| Compound | Symmetry | Case | Functional | Computed band gap [eV] | measured |
|---|---|---|---|---|---|
| Ta3TeBr7 | P3m1 | - | HSE | 1.4 | - |
| K7SrAl8O15N | P-1 | - | HSE | 3.8 | - |
| Sr23CePoTe7O48 | P-1 | - | r²SCANh | 1.5 | - |
| NaLiRh5Au5In20 | Cm | - | r²SCAN | 0.0 | - |
| AgFe2F7 | P-1 | - | r²SCAN | 0.6 | - |
| BaAu2SnSe4 | C2221 | start: r²SCAN | GW (G0W0@r²SCAN) | 1.8 | - |
| Mg5Zn4O9 | C2/m | - | HSE | 4.6 | - |
| Mn2Cr(BO3)3 | C2/c | - | HSE | 2.5 | - |
| ZrCo | Cmcm | - | r²SCAN | 0.0 | - |
| Rb3VSe4 | Pnma | - | G0W0 with spin-orbit coupling | 2.8 | - |
| Mg6Ni3Zn2InSb3Te6 | P3m1 | - | r²SCAN | 0.0 | - |
| SiAsSe | Pnna | - | HSE06+D3 | 2.6 | - |
| CaCuP | P63/mmc | start: HSE06 | GW (G0W0@HSE06) | 0.5 | CaCuP (hexagonal, planar Cu-P sheets, P63/mmc): band gap = 0.9 eV (film, optical transmission and reflection) |
| Y7TcSi8O28 | P1 | - | HSE | 3.0 | - |
| SrLuScGa2OS6 | P312 | - | DD-RSH-CAM with spin-orbit coupling | 3.5 | - |
| Mg27Te16Se7S4 | F-43m | - | HSE | 1.4 | - |